| Formula | Space group | Case | Theory | Remark | Net moment [μB per atom] | measured |
|---|---|---|---|---|---|---|
| Fe6CoMnNi2 | P4mm | - | rSCAN | - | 2.2 | - |
| Fe8Co7Ni | P4/mmm | - | LDA (VWN) | - | 2.2 | - |
| TiMo₂CrB₄ | Amm2, orthorhombic | (100) biaxial strain, ε = +2% | DFT-PBEsol | - | 0.1 | - |
| Mn₃GaN | Pm3̄m, cubic | - | DFT-PBE | - | 0.6 | - |
| W₂NbReS₈ | P3m1, trigonal | - | PBE+D3(BJ) | - | 0.0 | - |
| Y2FeAlO6 | Fm-3m | at 20 GPa | DFT-PBE | - | 0.1 | - |
| CrPS₄ | C2/m, monoclinic | (001) biaxial strain, ε = -0.75% | DFT-r2SCAN | - | 0.5 | - |
| HfV₄S₅Se₅ | P3m1, trigonal | - | rSCAN | - | 0.3 | - |
| γ′-Ni₃Al | - | - | revPBE | - | 0.1 | saturation moment per atom = 0.0575 μB (L12) |
| V₂O₃F | C2/m, monoclinic | - | DFT-r2SCAN | - | 0.5 | - |
| FeCu₃ | P4/mmm, tetragonal | - | DFT-PBE | - | 0.0 | - |
| La2FeAlO6 | R-3 | - | DFT-PBE | doubtful | 0.2 | - |
| FeCoPdNi | Pmmm, orthorhombic | - | DFT-PBE | - | 1.4 | FeCoPdNi (alloy, Fm-3m): saturation moment per atom = 1.453 μB (50 K, isothermal magnetization) |
| MnO₂ | P4₂nm, tetragonal | (001) biaxial strain, ε∥ = +3%, ε⊥ = 0 | PBEsol+U | - | 0.0 | - |
| La₃FeAl₂O₉ | P4/mmm, tetragonal | - | DFT (LDA) | - | 0.2 | - |
| Li₂MnN₂ | P3̄m1, trigonal | ε_[11̄00] = -1.5%, uniaxial | optB86b-vdW+U | - | 0.6 | - |
| FePdCo2 | I4/mmm | - | DFT (LDA) | - | 1.6 | - |
| Y₂Fe₁₇B₃ | R3̄m, rhombohedral | - | DFT-PBE | - | 1.6 | - |
| cubic perovskite BaRuO3 | Pm-3m | - | RPBE | - | 0.4 | saturation moment per atom = 0.16 μB (3C cubic perovskite) |
| In₂RuFeO₆ | R3, rhombohedral | using the Bi₂RuFeO₆ cell parameters | DFT-r2SCAN | doubtful | 0.3 | - |
| NaCrO₂ | C2/m, monoclinic | P = 12 GPa | revTPSS | - | 0.0 | - |
| PdFePtNi | Pmmm | - | DFT (LDA) | - | 1.1 | - |
| CoAg | P6̄m2, hexagonal | - | DFT-PBEsol | - | 0.9 | - |
| FePtNi₄ | P3m1, trigonal | (0001) biaxial strain, ε = +1% | DFT-r2SCAN | - | 1.0 | - |
| SrRuO₃ | I4/mcm, tetragonal | (001) biaxial strain, ε = +2.25% | DFT-PBEsol | - | 0.1 | SrRuO3 (Pnma): net moment = 0.324 μB/atom (roughly, extrapolated to 0 K, by SQUID magnetometry, on a single crystal) |
| CoZn₃ | P4₂/mnm, tetragonal | - | DFT-PBE | - | 0.0 | - |
| CaRu₂HfO₆ | R32, rhombohedral | - | revTPSS | - | 0.2 | - |
| WTi₃O₈ | C2/m, monoclinic | (001) biaxial strain, ε = +1% | DFT-r2SCAN | - | 0.2 | - |
| BaMn2As2 | I4/mmm | - | DFT-r2SCAN | not the ground state | 1.3 | - |
| V₂Mn₂Fe₁₁Ge₅ | R3̄m, rhombohedral | - | DFT-PBE | - | 0.6 | - |
| Sr₂RuSnO₆ | I4/m, tetragonal | ε_[001] = -0.8%, uniaxial | DFT-PBE | - | 0.2 | - |
| V5B2As | I4/mcm | - | DFT-PBE | - | 0.0 | - |